DFT results

crystal & space group & system & theory & result & measured \\
\hline
geikielite (MgTiO3) & - & - & PBE & lattice parameter a 5.096 Å; c 14.02 Å; density ρ 3.797 g/cm3; mean nearest-neighbour distance 1.913 Å; average distance from Mg to its 6 nearest neighbors 2.120 Å & a = 5.054, c = 13.898 Å (ilmenite, ceramic, hexagonal setting, X-ray diffraction), density = 3.976 g/cm³ (geikielite, single crystal, natural mineral, may contain a little Fe, specific gravity) \\
WReO6 & #123 & chlorine substituting for oxygen (ClO) (next to 2 Re), 1 in 24 & PBE & lattice parameter a 5.372 Å; c 3.899 Å; mean dopant–neighbour distance over the 2 closest atoms 2.382 Å; atomic volume change ΔΩ/Ω_0 1.411 % & - \\
BiSbSeTe2 & P1 & Pb substituting for Bi (next to 1 Se and 5 Te), 1 in 6 & PBE+D3(BJ) & lattice parameter a 4.224 Å; b-axis lattice constant 7.346 Å; c 10.28 Å; mean dopant–neighbour distance over the 6 closest atoms 3.147 Å; atomic volume change ΔΩ/Ω_0 -0.389 % & - \\
In2Ga2AlAs5 & #8 & - & PBEsol & lattice parameter a 7.142 Å; b-axis lattice constant 4.126 Å; c 17.06 Å & - \\
Ge4STe3 & Pm & In substituting for Ge (site 3 of 4), under +4.5% of biaxial strain in the (010) plane ({11-20} on the underlying hexagonal axes), 25% In & rev-vdW-DF2 & lattice parameter a 4.498 Å; b-axis lattice constant 4.057 Å; c 12.44 Å; ⟨d_NN⟩ at the dopant site 2.726 Å; atomic volume change ΔΩ/Ω_0 0.412 % & - \\
Sr2LaTaAs4 & #12 & - & PBE & lattice parameter a 14.50 Å; b-axis lattice constant 4.121 Å; c 7.266 Å; density ρ 6.179 g/cm3; mean nearest-neighbour distance 2.839 Å; conventional-cell β 100.3 ° & - \\
B6P & #166 & - & r²SCAN & lattice parameter a 5.978 Å; c 11.83 Å; density ρ 2.608 g/cm3; mean nearest-neighbour distance 1.765 Å; smallest interatomic separation 1.735 Å & a = 5.99, c = 11.84 Å (rhombohedral), density = 2.597 g/cm³ (boron carbide type, 300 K, X-ray) \\
ZrMoIr2Si2 & #31 & - & r²SCAN & lattice parameter a 3.800 Å; b-axis lattice constant 6.479 Å; c 7.327 Å; density ρ 11.56 g/cm3; mean nearest-neighbour distance 2.498 Å; smallest interatomic separation 2.397 Å & - \\
Na3HF2 & C2/m & - & PBE & lattice parameter a 10.60 Å; b-axis lattice constant 4.730 Å; c 6.699 Å; density ρ 2.252 g/cm3; mean nearest-neighbour distance 2.351 Å; conventional-cell β 108.5 ° & - \\
MgHgSe2 & #160 & - & r²SCAN & lattice parameter a 4.302 Å; c 20.86 Å & - \\
CsKSnCl6 & #216 & - & PBE & lattice parameter a 10.47 Å; density ρ 2.911 g/cm3; mean nearest-neighbour distance 2.745 Å; smallest interatomic separation 2.471 Å & - \\
Zn2SSe & #156 & - & r²SCAN & lattice parameter a 3.906 Å; c 19.18 Å & - \\